Computed values

According to PBEsol, rhombohedral PtFe2Ni (R-3m, #166) has a second-order elastic constant C12 of 152.7 GPa, a second-order elastic constant C13 of 131.3 GPa, a second-order elastic constant C33 of 389.4 GPa, a second-order elastic constant C44 of 76.42 GPa, a maximum local spin moment of 2.727 Bohr magnetons and a VRH Poisson's ratio of 0.309. According to PBEsol, VPd3 (Pm-3m) has a second-order elastic constant C12 of 168.0 GPa, a second-order elastic constant C44 of 127.5 GPa, a maximum local spin moment of 1.314 Bohr magnetons, a VRH Poisson's ratio of 0.300, a longitudinal wave speed cL in a polycrystal of 5.618 km s⁻¹ and an aggregate shear-wave velocity VS of 3.005 km s⁻¹. As measured, VPd3 (I4/mmm) has a longitudinal speed of sound of 5.137 km/s (polycrystal, ultrasonic) and a transverse speed of sound of 2.664 km/s (polycrystal, ultrasonic). According to PBEsol, MnCoPtAl (F-43m) has a second-order elastic constant C12 of 173.1 GPa, a second-order elastic constant C44 of 125.4 GPa, a maximum local spin moment of 3.386 Bohr magnetons, a VRH Poisson's ratio of 0.319, a longitudinal wave speed cL in a polycrystal of 5.402 km s⁻¹ and an aggregate shear-wave velocity VS of 2.784 km s⁻¹. According to PBEsol, cubic HfIrCoAl (F-43m, #216) has a second-order elastic constant C12 of 168.2 GPa, a second-order elastic constant C44 of 105.5 GPa, a maximum local spin moment of 0.923 Bohr magnetons, a VRH Poisson's ratio of 0.324, a longitudinal wave speed cL in a polycrystal of 4.922 km s⁻¹ and an aggregate shear-wave velocity VS of 2.514 km s⁻¹.